{"formula": "Ag2PbS2", "sg": "P-3m1", "xc": "hybrid DFT (HSE06)", "calculated lowest direct bandgap [eV]": 1.148}
{"formula": "GaSe", "sg": "C2/m", "xc": "r2SCAN+rVV10", "calculated lowest direct bandgap [eV]": 1.831, "experiment": "GaSe (phase not stated): smallest direct gap = 2.11 eV (77 K, at zone centre, electroreflectance)"}
{"formula": "Rb3LaBr6", "sg": "C2/m", "xc": "hybrid DFT (HSE06)", "calculated lowest direct bandgap [eV]": 5.587}
{"formula": "Cu2ThK2S4", "sg": "C2/m", "xc": "TM", "calculated lowest direct bandgap [eV]": 1.086, "experiment": "band gap = 2.17 eV (optical measurement)"}
{"formula": "alpha-MgH2", "sg": "P42/mnm", "xc": "HSEsol", "calculated lowest direct bandgap [eV]": 5.642}
{"formula": "CaGeP2O8", "sg": "C2/m", "case": "on the lattice of SrGeP2O8", "xc": "DFT (r2SCAN)", "calculated lowest direct bandgap [eV]": 5.024}
{"formula": "Li3PTeSe3", "sg": "Cm", "xc": "rev-vdW-DF2", "calculated lowest direct bandgap [eV]": 1.642}
{"formula": "GaMg2AgS4", "sg": "I-42m", "case": "on the lattice of AgCd2GaS4", "xc": "DFT (PBEsol)", "calculated lowest direct bandgap [eV]": 1.891}
{"formula": "LiMgBi", "sg": "P63mc", "xc": "PBE0", "calculated lowest direct bandgap [eV]": 1.277, "experiment": "LiMgBi (antifluorite type, F-43m): band gap = 0.4 eV"}
{"formula": "Sr3Se2Te", "sg": "P-3m1", "xc": "DFT (r2SCAN)", "calculated lowest direct bandgap [eV]": 2.789}
{"formula": "MoHgO4", "sg": "C2/c", "case": "+1.2% biaxial strain in the (100) plane", "xc": "r2SCAN+SOC", "calculated lowest direct bandgap [eV]": 2.855}
{"formula": "Mg3ZnS4", "sg": "R3m", "xc": "WC", "calculated lowest direct bandgap [eV]": 2.579}
{"formula": "alpha-Si3N4", "sg": "P31c", "xc": "GW (G0W0@r2SCAN)", "calculated lowest direct bandgap [eV]": 6.624, "experiment": "optical gap = 5.6 eV (powder, diffuse reflectance edge)"}
{"formula": "InAlSb2", "sg": "R3m", "case": "+1.5% biaxial strain in the (0001) plane", "xc": "hybrid DFT (HSE06)", "calculated lowest direct bandgap [eV]": 0.965}
{"formula": "Mg2SSe", "sg": "R-3m", "case": "+0.5% biaxial strain in the (0001) plane", "xc": "DFT (r2SCAN)", "calculated lowest direct bandgap [eV]": 3.401}
{"formula": "Pb4Mg3Se2Te5", "sg": "R3m", "xc": "DFT (PBEsol)", "calculated lowest direct bandgap [eV]": 0.939}